Task: estimate the HSE06+D3(BJ) result for a neutral S vacancy defect (VS) (site 2 of 3) in Mo₃S₃Se₂Te [P1, #1] (supercell of 36 atoms).
Answer: theoretical widest gap near the Fermi level 0.888 eV and theoretical gap between filled and empty levels 0.888 eV

Q: What does WC give for HfO₈SiSn₂ [I4̄m2, #119]?
A: The theoretical widest gap near the Fermi level is 2.396 eV and the theoretical gap between filled and empty levels is 2.396 eV.

Q: What does LMBJ give for LSO (Lu₂SiO₅) [P2₁/c, #14]?
A: The theoretical widest gap near the Fermi level is 7.009 eV and the theoretical gap between filled and empty levels is 7.009 eV.
When Lu2SiO5 (C2/c) is measured, the optical gap is 6.6 eV (8 K).

Q: What does DFT-HSE06 give for antiperovskite Ca3SnO [Pm-3m]?
A: The theoretical widest gap near the Fermi level is 0.381 eV and the theoretical gap between filled and empty levels is 0.381 eV.

Task: estimate the DD-RSH-CAM result for a neutral I-on-Br antisite (IBr) (5-fold site) in Br₅Cs₂ITh [I4mm, #107] (supercell of 36 atoms).
Answer: theoretical widest gap near the Fermi level 6.323 eV and theoretical gap between filled and empty levels 6.323 eV

Q: What does DFT-PBEsol give for S on the O site (SO) (site 5 of 7) in Zn₃Mo₂O₉ (zinc molybdenum oxide) [P2₁/m, #11] (1 out of 36)?
A: The theoretical widest gap near the Fermi level is 2.617 eV and the theoretical gap between filled and empty levels is 2.617 eV.

Q: What does DFT-HSE06 give for a neutral Al-on-Si antisite (AlSi) in Al₂Mg₃O₁₂Si₃ [Ia3̄d, #230] (supercell of 80 atoms)?
A: The theoretical widest gap near the Fermi level is 6.603 eV, the theoretical gap between filled and empty levels is 0.173 eV, the net spin moment of the cell is 1 μB and the largest spin moment on one atom is 0.146 μB.
In experiments on undoped Al2Mg3O12Si3 (pyrope, Ia-3d), the band gap is 8.7 eV (300 K, normal-incidence specular reflectance).

Q: What does PBE0 give for a neutral N-on-Al antisite (NAl) (site 2 of 3) in Al₆N₅P [P31m, #157] (supercell of 36 atoms)?
A: The theoretical widest gap near the Fermi level is 2.696 eV and the theoretical gap between filled and empty levels is 2.696 eV.

Task: estimate the N12-SX result for Ge on the Mo site (GeMo) in beta-zinc molybdate (1 out of 4).
Answer: theoretical widest gap near the Fermi level 2.404 eV, theoretical gap between filled and empty levels 2.404 eV, net spin moment of the cell 2 μB and largest spin moment on one atom 0.753 μB
As measured, undoped ZnMoO4 (wolframite, P2/c) has a band gap of 3.22 eV.

Q: What does DFT-HSE06 give for Cs on the Rb site (CsRb) in vacancy-ordered double perovskite rubidium hexaiodopalladate (1 out of 8)?
A: The theoretical widest gap near the Fermi level is 0.728 eV and the theoretical gap between filled and empty levels is 0.728 eV.

Q: What does DFT-r2SCAN give for a neutral Cd-on-Zn antisite (CdZn) (site 2 of 2) in ordered Cd₀.₂₅Hg₀.₂₅Zn₀.₅S [Pm, #6] (supercell of 32 atoms)?
A: The theoretical widest gap near the Fermi level is 1.218 eV and the theoretical gap between filled and empty levels is 1.218 eV.

Task: estimate the DFT-HSE06 result for P substituting for S (site 3 of 4) in Rb2AgAsS4 [P-1] (1 in 16).
Answer: theoretical widest gap near the Fermi level 1.263 eV, theoretical gap between filled and empty levels 1.263 eV, net spin moment of the cell 1 μB and largest spin moment on one atom 0.345 μB

Task: estimate the DFT-HSE06 result for a neutral Hg-on-S antisite (site 3 of 3) in HgZn3S3Se [R3m] (32-atom cell).
Answer: theoretical widest gap near the Fermi level 1.759 eV and theoretical gap between filled and empty levels 0.198 eV

Q: What does r2SCAN+D3(BJ)-ATM give for H on the O site (HO) in strontium indate (SrIn₂O₄) [Fd3̄m, #227] (1 out of 16)?
A: The theoretical widest gap near the Fermi level is 2.637 eV and the theoretical gap between filled and empty levels is 0.000 eV.
Measurements on undoped SrIn2O4 (tunnel structure, Pnma) find a band gap of 3.6 eV.

Q: What does DFT-r2SCAN give for Cd₃Zn₄Se₇ (cadmium zinc selenide) [R3, #146]?
A: The theoretical widest gap near the Fermi level is 1.428 eV and the theoretical gap between filled and empty levels is 1.428 eV.

Q: What does vdW-DF3-opt1 give for AgAlO₈Se₂ [C2/m, #12]?
A: The theoretical widest gap near the Fermi level is 1.812 eV and the theoretical gap between filled and empty levels is 1.812 eV.

Q: What does HSEsol give for Ti on the Sn site (TiSn) in a sheet of HfZrSnS₆ (hafnium zirconium tin sulfide) (1 out of 4)?
A: The theoretical widest gap near the Fermi level is 1.546 eV and the theoretical gap between filled and empty levels is 1.546 eV.

Task: estimate the DFT-PBEsol result for a neutral Cl-on-Br antisite (ClBr) in a sheet of BrClZr (supercell of 36 atoms).
Answer: theoretical widest gap near the Fermi level 0.962 eV and theoretical gap between filled and empty levels 0.962 eV

Task: estimate the AM05 result for Ga on the Ag site (GaAg) in silver aluminate (AgAlO₂) [Pna2₁, #33] (25% Ga doping).
Answer: theoretical widest gap near the Fermi level 1.125 eV and theoretical gap between filled and empty levels 1.125 eV
As measured, undoped AgAlO2 (orthorhombic β, Pna21) has a band gap of 2.95 eV.

Q: What does DFT-HSE06 give for Cr on the Ge site (CrGe) (site 2 of 2) in α-germanium nitride (1 out of 12)?
A: The theoretical widest gap near the Fermi level is 2.764 eV, the theoretical gap between filled and empty levels is 2.764 eV, the net spin moment of the cell is 2 μB and the largest spin moment on one atom is 1.685 μB.

Task: estimate the DFT (LDA) result for a neutral S vacancy (site 7 of 8) in Cd4Hg3ZnS8 [Pm] (32-atom cell).
Answer: theoretical widest gap near the Fermi level 0.939 eV and theoretical gap between filled and empty levels 0.939 eV

Q: What does DFT-HSE06 give for vanadium on the Al site in intermetallic RuAl₂ [I4/mmm, #139] (1 out of 18) (remark: doubtful: the moment doesn't fit the electron count, so bands are partly filled on this k-mesh)?
A: The theoretical widest gap near the Fermi level is 0.464 eV, the theoretical gap between filled and empty levels is 0.000 eV, the net spin moment of the cell is 2.5 μB and the largest spin moment on one atom is 2.186 μB.
Measurements on undoped RuAl2 (Fddd) find a band gap of 0.3 eV (polycrystal, 95% dense, Arrhenius fit of resistivity above 500 K).

Task: estimate the DFT-r2SCAN result for Pd substituting for Ti in anatase TiO2 [I41/amd] (1 in 10).
Answer: theoretical widest gap near the Fermi level 1.964 eV and theoretical gap between filled and empty levels 1.964 eV
Measurements on undoped TiO2 (anatase, I41/amd) find a band gap of 3.3 eV.

Task: estimate the DFT-HSE06 result for Hf on the La site (HfLa) in orthorhombic lanthanum gallate [Pnma, #62] (1 out of 8).
Answer: theoretical widest gap near the Fermi level 4.834 eV and theoretical gap between filled and empty levels 0.000 eV
In the lab, undoped LaGaO3 (orthorhombic perovskite, Pnma) shows a band gap of 4.4 eV.

Q: What does GW (G0W0@r2SCAN) give for tetragonal barium peroxide?
A: The theoretical widest gap near the Fermi level is 3.991 eV and the theoretical gap between filled and empty levels is 3.991 eV.

Q: What does DD-r2SCANH give for Se substituting for S (site 5 of 6) in NaP2SbS6 [P21] (1 in 24)?
A: The theoretical widest gap near the Fermi level is 3.503 eV and the theoretical gap between filled and empty levels is 3.503 eV.

Task: estimate the evGW0@r2SCAN result for a neutral Te-on-Se antisite (site 3 of 3) in Mg2Zn3Se3Te2 [Cm] (30-atom cell).
Answer: theoretical widest gap near the Fermi level 2.882 eV and theoretical gap between filled and empty levels 2.882 eV

Q: What does r2SCANh give for a neutral O vacancy in HfPt2O6 [P-31m] (27-atom cell)?
A: The theoretical widest gap near the Fermi level is 1.969 eV and the theoretical gap between filled and empty levels is 1.969 eV.

Task: estimate the DFT-r2SCAN result for Cl₂Li₅PS₄ [Amm2, #38].
Answer: theoretical widest gap near the Fermi level 3.037 eV and theoretical gap between filled and empty levels 3.037 eV

Q: What does DFT-HSE06 give for Cl on the Se site (ClSe) in NaAlSe₂ (sodium aluminum selenide) [I4̄2d, #122] (1 out of 16)?
A: The theoretical widest gap near the Fermi level is 2.845 eV, the theoretical gap between filled and empty levels is 0.222 eV, the net spin moment of the cell is 1 μB and the largest spin moment on one atom is 0.139 μB.

Task: estimate the r2SCAN+rVV10 result for a neutral F interstitial in Na3BS3 [C2/c] (28-atom cell).
Answer: theoretical widest gap near the Fermi level 2.906 eV and theoretical gap between filled and empty levels 0.000 eV

Task: estimate the DD-RSH-CAM result for Rh on the Si site (RhSi) (4-fold site) in cubic silicon nitride (16.7% Rh doping).
Answer: theoretical widest gap near the Fermi level 1.507 eV, theoretical gap between filled and empty levels 0.000 eV, net spin moment of the cell 1 μB and largest spin moment on one atom 1.035 μB
When undoped Si3N4 (Fd-3m) is measured, the band gap is 4.85 eV (powder, soft X-ray emission and absorption).